α-lithium gallium oxide, -1% uniaxial strain along [0001] by DFT (PBEsol) (remark: without LO-TO splitting) => highest zone-center phonon 569 cm⁻¹
cubic perovskite PTO, started as Pmmm by rVV10 (remark: doubtful: it includes the strain energy of another functional's geometry) => formation energy -2.5 eV per atom; vs observed: PbTiO3 (distorted CaTiO3 type, P4mm): formation enthalpy -286.5 kcal/mol (298 K)
SnGe4Si (C2), +1.8% shear strain between [100] and [010] by DFT (PBEsol) => energy relative to the unstrained cell 1.380 meV/atom, shear stress 1.159 GPa
InS, sheet by r²SCAN+D4 => electron affinity 4.3 eV
Cs2InScBrCl5 (I4mm) by PET-OMat-S (machine-learned potential) => lowest optical phonon at the zone centre (negative if imaginary) -36.64 cm⁻¹
iridium, at 10 GPa by MEAM (force field) => volume 14 Å³ per atom; vs observed: Ir (Fm-3m) at ambient pressure: volume 14.15 Å³/atom (diffraction)
CoNi2Si6 (Immm), -2.4% biaxial strain in the (001) plane by DFT (r2SCAN) => density of states within about 0.2 eV of the Fermi level 0.122 states/eV per atom
CdSnS₂ (cadmium tin sulfide) (P4mm, no. 99) by rev-vdW-DF2 => volume 24 Å³ per atom
WMoO6 (P4cc), -1% biaxial strain in the (100) plane by DFT (PBEsol) (remark: without LO-TO splitting) => highest zone-center phonon 1040 cm⁻¹
TiZrC₂ (titanium zirconium carbide) (P4/nmm, no. 129), on the lattice of HfZrC2 by DFT (PBEsol) => mean distance to the nearest neighbour 2.221 Å, mean distance from the Ti site to its 6 nearest neighbours 2.286 Å
HfTiN₂ (hafnium titanium nitride) (Pmmn, no. 59) by DFT (PBEsol) => formation energy -1.8 eV per atom
PbHf3O4H6 (Fm-3m), at 12 GPa by PBE0@PBE => computed band gap 3.4 eV
Si4Ge3Sn (Cm), +0.8% uniaxial strain along [010] by optB88-vdW (remark: doubtful: the gap is so narrow that the bands may be crossed or inverted) => computed smallest direct gap 0.112 eV
SnSiO₄ (Cmmm, no. 65), -1.5% biaxial strain in the (001) plane by hybrid DFT (HSE06) => computed band gap 4.3 eV
Ba₂CoMoO₆ (barium cobalt molybdenum oxide) (Fm3̄m, no. 225) by DFT (LDA) => density of states within about 0.2 eV of the Fermi level 0.445 states/eV per atom, spin polarisation near the Fermi level -99.50 %, largest spin moment on one atom 2.554 μB; vs observed: ordered moment 2 μB (for Co, 4 K, neutron diffraction)
Li2TaNbO6 (C2) by DFT (PBEsol) => electron effective mass 1.68 electron masses
HfZr3S8 (P-43m) by DFT (LDA) (remark: doubtful: it includes the strain energy of another functional's geometry) => formation energy -1.5 eV per atom
indium monotelluride, atomically thin sheet, on the lattice of InSe by hybrid DFT (HSE06) => ionization energy 5.2 eV
SnZnPAs (I2₁2₁2₁, no. 24) by DFT (PBE) => computed band gap 0.2 eV
beta-silicon nitride, started as P63 by PBE+D3(BJ) => computed band gap 4.3 eV; vs observed: Si3N4 (amorphous): band gap 5.0 eV (stoichiometric)
Ga₂In₂Se₃Te (P3m1, no. 156), +2.25% shear strain between [1-100] and [0001] by HSE03 => computed smallest direct gap 0.488 eV
MgZnIn₄O₈ (magnesium zinc indium oxide) (F4̄3m, no. 216) by PBE0@PBE => computed smallest direct gap 3.659 eV
Si2CGe (P-4m2), -2% biaxial strain in the (001) plane by DFT (PBE) (remark: doubtful) => energy relative to the unstrained cell 8.450 meV/atom
4H-ZnS (P63mc), -4.5% biaxial strain in the (0001) plane, other dimensions held by DFT (PBE) => static dielectric constant 8; vs observed: unstrained ZnS (F-43m): static permittivity 8.9 (300 K, oscillator fit to infrared reflectivity)
HfZr2TiSe8 (R3m) by DFT (PBEsol) => formation energy -1.0 eV per atom
PtNi2Si6 (P-3m1) by DFT (PBE) => density 6.123 g/cm³, mean distance to the nearest neighbour 2.363 Å, lattice constant a 3.941 Å, lattice constant c 9.697 Å, mean distance from the Pt site to its 8 nearest neighbours 2.489 Å
tungsten(VI) oxide (Cmcm, no. 63), -3% uniaxial strain along [100], other dimensions held by MACE-MPA-0 (machine-learned potential) => lowest optical phonon at the zone centre (negative if imaginary) -94.17 cm⁻¹
Hg3S2Te (I-4m2) by WC => volume 29 Å³ per atom
hexagonal zinc telluride (P6₃mc, no. 186), +2.4% biaxial strain in the (0001) plane, other dimensions held by hybrid DFT (HSE06) => computed smallest direct gap 1.574 eV; vs observed: ZnTe (P63mc): band gap 2.3 eV (nanostructure, micro-photoluminescence of single nanowires at room temperature)
LiCuSi2 (Cmcm) by MACE-MPA-0 (machine-learned potential) => lowest optical phonon at the zone centre (negative if imaginary) 79.99 cm⁻¹
NaLi₂MnF₆ (sodium lithium manganese fluoride) (P2₁/c, no. 14) by DFT (r2SCAN) => magnetic moment 0.4 μB per atom
intermetallic Cu₂AuIn₂ (P3m1, no. 156), +2% biaxial strain in the (10-10) plane, other dimensions held by DFT (PBEsol) => density of states within about 0.2 eV of the Fermi level 0.261 states/eV per atom, energy relative to the unstrained cell 9.926 meV/atom, mean in-plane stress, positive in tension 4.285 GPa